Calculated properties

crystal	space group	system	method	remark	result	observed
ScPt2In	Cmcm	-	r2SCAN+D3(BJ)+SOC	-	mean atomic volume 17.1 A^3/atom	-
Ga3AlAs2Bi2	Pmm2, #25	-	PBEsol	without LO-TO splitting	maximum zone-center phonon frequency (no LO-TO splitting) 324 cm⁻¹	-
AuTeH	P-1, #2	-	rVV10	-	bulk modulus B0 21 GPa	-
MnP-type WP	-	(001) biaxial strain, ε∥ = +4.5%, ε⊥ = 0	SCAN	-	D(E) averaged from about 0.2 eV below to about 0.2 eV above EF 0.481 states/eV per atom	-
strontium tin selenide SrSn4Se5	Immm, #71	under uniaxial strain of -3% in the [010] direction	HSE06	-	theoretical lowest direct band-gap energy E_dir 0.383 eV	-
CsSrAs	P4/nmm	-	r2SCAN	-	ΔEf -1.01 eV/atom	-
TiPtTe4	P-3m1	-	RPA@PBEsol	doubtful: it includes the strain energy of another functional's geometry	ΔEf -0.58 eV/atom	-
barium hafnium zirconium nitride Ba2HfZrN4	I-4, #82	-	optB88-vdW	-	mean atomic volume 19.7 A^3/atom	-
CoAsS	P213	on the lattice of RhAsS	HSE06	-	theoretical energy gap 1.66 eV	unstrained CoAsS (cobaltite, Pca21): band gap 0.75 eV (298 K)
Sc3Ru2Cu intermetallic	P4/mmm, #123	cell parameters taken from Ti3Ru2Cu	r2SCAN	-	basal-plane resistivity due to electron-phonon scattering at 300 K 7.986 uOhm cm; e-ph resistivity at 300 K (I ∥ c) 6.648 uOhm cm; λep 0.217; electron mean free path at 300 K 15.23 nm	-
scandium niobium oxide ScNbO4	C2/m, #12	-	PET-OMAD-S (machine-learned potential)	-	θD from the mean sound velocity 488.3 K	-
sodium silver hafnium selenide NaAg3HfSe4	P-43m, #215	-	LDA	-	electron effective mass m* 0.23 m₀	-
ordered As2Se1.5Te1.5	Cm, #8	biaxially strained by -2% in the (100) plane	M08-SO	-	theoretical lowest direct band-gap energy E_dir 2.511 eV	-
ruthenium oxide RuO2	Pa-3, #205	-	mBEEF	-	mean atomic volume 9.4 A^3/atom	RuO2 (P42/mnm): volume 10.45 Å³/atom (diffraction)
In7Sb2	P-31m	-	MS-PBEl	doubtful	D(E) averaged from about 0.2 eV below to about 0.2 eV above EF 0.448 states/eV per atom	-
BaCaMg	I4mm	+2% biaxial strain in the (110) plane	PBEsol	-	D(E) averaged from about 0.2 eV below to about 0.2 eV above EF 1.086 states/eV per atom; mean Fermi speed 3.189 10⁵ m/s; strain energy per atom 4.023 meV per atom; ⟨σ∥⟩ (tension positive) 0.744 GPa	-